Formula  Space group  Case  Functional  Remark  Result  experiment
ordered Si0.5Ge0.5  Pm, monoclinic  -  GGA-PBEsol  -  calculated bandgap energy 0.23 eV  Si0.5Ge0.5 (alloy, amorphous): optical gap = 1.45 eV (film, hydrogenated a-Si,Ge:H, about 50 at.% Ge, glow discharge, Tauc plot)
CdInGaSe4  I-4, tetragonal  (110) plane strained biaxially by -1.5%  PET-OMat-S (machine-learned potential)  -  mean atomic volume 27.8 A^3/atom  -
rock-salt GeS  Fm-3m  -  rSCAN  -  mean atomic volume 19.5 A^3/atom  GeS (Pnma): volume = 20.48 Å³/atom (diffraction)
Ba2CaAs2  Cmc21, orthorhombic  (001) plane strained biaxially by +3.6%  PBE+D3  -  electron band mass 0.35 m_e  -
YHf2Nb  Pmm2, orthorhombic  -  PET-OMAD-S (machine-learned potential)  -  lowest Γ-point phonon frequency excluding acoustic modes (imaginary reported as negative) 21.64 cm⁻¹  -
Ni3Cu3Sn2  Pm, monoclinic  -1% axial strain in the [001] direction  GGA-PBE  -  a-axis length 5.364 Å; length of lattice vector b 4.329 Å; unit-cell parameter c 5.356 Å; calculated density 9.178 g/cm3; avg. NN distance rNN 2.574 Å; shortest Sn–X distance (X in the first shell) 2.644 Å  -
CsRbClI  P4mm, tetragonal  (001) plane strained biaxially by -1.2%  LDA  -  electron band mass 0.36 m_e  -
lutetium pyrosilicate (Lu2Si2O7)  Fd-3m, cubic  +0.5% axial strain in the [110] direction  HSE06@PBE  -  calculated bandgap energy 7.16 eV  unstrained Lu2Si2O7 (C2/m): optical gap = 7.15 eV (10 K, exciton peak in synchrotron VUV luminescence excitation)
YSc2N3  P21/m, monoclinic  -  GGA-PBE  -  ΔEf -1.88 eV/atom  -
Mg4Hf2SnSiN8  P1, triclinic  -  mBJ  -  electron band mass 0.46 m_e  -
In2GaP3  I-4m2, tetragonal  (001) plane strained biaxially by -2%  r²SCAN  without LO-TO splitting  highest optical phonon frequency at Γ 361 cm⁻¹  -
Ga2CO  P3m1, trigonal  -  SevenNet-l3i5 (machine-learned potential)  without LO-TO splitting  highest optical phonon frequency at Γ 642 cm⁻¹  -
Sn3PbS2Se2  -  ultrathin sheet, biaxial in-plane strain ε = +3%  GGA-PBEsol  -  avg. NN distance rNN 2.637 Å; distance between the outermost atomic planes 2.792 Å; shortest Pb–X distance (X in the first shell) 2.642 Å; longest Pb–X distance (X = first-shell neighbor) 3.172 Å  -
CSi3O8  C2/m  -  r2SCAN+D3(BJ)  -  electron band mass 0.78 m_e  -
Ir2Ni  P-3m1, trigonal  -  PET-OMat-S (machine-learned potential)  -  ΔEf 0.02 eV/atom  -
FePtGeSi  P21, monoclinic  -  GGA-PBE  doubtful  a-axis length 4.725 Å; length of lattice vector b 4.638 Å; unit-cell parameter c 5.172 Å; calculated density 10.31 g/cm3; avg. NN distance rNN 2.344 Å; lattice angle β of the conventional cell 91.23 deg  -
PdPtSn8  C222, orthorhombic  +1.5% axial strain in the [100] direction  r²SCAN  -  density of states within about 0.2 eV of the Fermi energy 0.351 states/eV per atom; E_strain 1.141 meV/atom; axial stress under uniaxial loading (tensile positive) 1.168 GPa  -
CoFe  Cmmm  +4.5% uniaxial strain along [100]  GGA-PBEsol  -  a-axis length 2.915 Å; length of lattice vector b 3.934 Å; unit-cell parameter c 3.887 Å; calculated density 8.554 g/cm3; avg. NN distance rNN 2.429 Å; shortest Fe–X distance (X in the first shell) 2.429 Å  unstrained CoFe (phase not stated): density = 8031 kg/m³, or 8.031 g/cm³
AgBiCl4  -  ultrathin sheet  LDA  -  electron band mass 0.52 m_e  -
GaPN2O  Cm, monoclinic  (001) plane strained biaxially by +1.5%  GGA-PBEsol  -  longest P–X distance (X = first-shell neighbor) 1.686 Å; strain perpendicular to the (001) plane -0.471 %  -
InAlNSb  P3m1  -2% uniaxial strain along [0001]  GGA-PBE  -  a-axis length 3.963 Å; unit-cell parameter c 6.477 Å; calculated density 5.232 g/cm3; avg. NN distance rNN 2.170 Å; shortest N–X distance (X in the first shell) 1.864 Å; longest N–X distance (X = first-shell neighbor) 1.864 Å  -
InAlAsSb  Pmm2, orthorhombic  +3.6% axial strain in the [001] direction  PBE+D3(BJ)  -  mean atomic volume 28.7 A^3/atom  -
ScGe2SbTe5  P3m1, trigonal  (0001) plane strained biaxially by +3%  LDA  -  calculated minimum direct band gap 0.385 eV  -
zinc(II) sulfide (ZnS)  P63mc, hexagonal  (0001) plane strained biaxially by +4.5%  GGA-PBEsol  -  electron band mass 0.15 m_e  unstrained ZnS (phase not stated): electron mass = 0.28 m_e (at Γ)
ReSTe  R3m, rhombohedral  (0001) plane strained biaxially by +2%  PBE+D3(BJ)  -  density of states within about 0.2 eV of the Fermi energy 0.769 states/eV per atom; Fermi velocity averaged over the Fermi surface 3.073 10⁵ m/s; E_strain 5.881 meV/atom; average in-plane normal stress (+ tensile, − compressive) 2.363 GPa  -
Cr3Ga  Pm-3n, cubic  -  PET-OMat-S (machine-learned potential)  -  mean atomic volume 12.1 A^3/atom  volume = 12.58 Å³/atom (diffraction)
BaAlBO3F2  P-62c  -1.5% uniaxial strain along [0001]  GGA-PBEsol  -  mean atomic volume 11.8 A^3/atom  unstrained BaAlBO3F2 (P63/m): volume = 12.12 Å³/atom (diffraction)
Fe3NiO  Pm-3m  on the lattice of Fe3NiN  r²SCAN  -  net magnetization 1.61 μB per atom  -
Pb5SSe2Te2  Imm2  -  PET-MAD-S 1.6 (machine-learned potential)  -  lowest Γ-point phonon frequency excluding acoustic modes (imaginary reported as negative) -77.49 cm⁻¹  -
CoNi2Si6  Immm  -  optB86b-vdW  -  density of states within about 0.2 eV of the Fermi energy 0.169 states/eV per atom  -
BaSb2  P21/m, monoclinic  -  SCAN  -  density of states within about 0.2 eV of the Fermi energy 0.116 states/eV per atom  -
RuCrCN  P63mc, hexagonal  -  LDA  -  density of states within about 0.2 eV of the Fermi energy 0.709 states/eV per atom  -